Calculated properties

NaSr2SbO in Cmcm by r²SCAN → volume 26 Å³/atom
Na2MgF4 in Pbam by r2SCAN+rVV10 → volume 12 Å³/atom
SrNi2Ge2 in I4/mmm by PBEsol → volume 17 Å³/atom
PbTe in R-3m by r2SCAN+rVV10 → volume 34 Å³/atom; vs expt.: PbTe (Fm-3m): volume = 29.18 Å³/atom (diffraction)
Bi2MgI2 in P-3m1 by r2SCAN+rVV10 → volume 37 Å³/atom
AcScO3 in Pnma by r²SCAN → volume 14 Å³/atom
RhPS in P2_13 by r2SCAN+rVV10 → volume 15 Å³/atom
NdAl3(BO3)4 in R32 by r²SCAN → volume 9 Å³/atom
CaAsN in Pnma by r²SCAN → volume 16 Å³/atom
PbGeBr2Cl2 in P1 by rev-vdW-DF2 → volume 30 Å³/atom
LiWO3(OH)·H2O in P1 by r2SCAN+rVV10 → volume 9 Å³/atom
LiMnAs in P4/nmm by r2SCAN+rVV10 → volume 18 Å³/atom; vs expt.: volume = 18.72 Å³/atom (diffraction)
ScFeB2 in Pnma by r²SCAN → volume 10 Å³/atom
Pt2O3F2 in C2/m by r²SCAN → volume 12 Å³/atom
Ta3SeI4Br3 in P3m1 by r2SCAN+rVV10 → volume 29 Å³/atom
Sr2Pb in Pnma by r²SCAN → volume 39 Å³/atom; vs expt.: volume = 38.47 Å³/atom (diffraction)
skutterudite SrOs4Sb12 by r²SCAN → volume 24 Å³/atom
NaLiS in Pnma by r2SCAN+rVV10 → volume 17 Å³/atom
KBi in Pmma by r2SCAN+rVV10 → volume 35 Å³/atom
Cu4SnS4 in I-42m by r2SCAN+rVV10 → volume 18 Å³/atom; vs expt.: Cu4SnS4 (P21/c): volume = 18.66 Å³/atom (170 K, diffraction)
NbSe2 in C2/m by r²SCAN → volume 23 Å³/atom; vs expt.: NbSe2 (P-6m2): volume = 21.56 Å³/atom (diffraction)
MoS3 in P-1 by r2SCAN+rVV10 → volume 21 Å³/atom
YZnGe in P6_3/mmc by r²SCAN → volume 20 Å³/atom
AgAsS in Pnma by r²SCAN → volume 23 Å³/atom
BiI3 in P6_322 by r2SCAN+rVV10 → volume 42 Å³/atom; vs expt.: BiI3 (R-3): volume = 42.23 Å³/atom (diffraction)
Zr2BCl2 in P-3m1 by r2SCAN+D4 → volume 20 Å³/atom
PtGaSi in F-43m by r²SCAN → volume 17 Å³/atom
Na2CO3 in Cc by PBEsol → volume 11 Å³/atom; vs expt.: Na2CO3 (C2/m): volume = 11.56 Å³/atom (295 K, diffraction)
SrPbBrCl3 in Pmn2_1 by r2SCAN+rVV10 → volume 27 Å³/atom
KCaIrH6 in F-43m by vdW-DF3-opt2 → volume 12 Å³/atom
SrV2O6 in C2/m by PBEsol → volume 16 Å³/atom; vs expt.: SrV2O6 (Pnma): volume = 12.49 Å³/atom (diffraction)
Ge2Se3Cl2 in Amm2 by rev-vdW-DF2 → volume 27 Å³/atom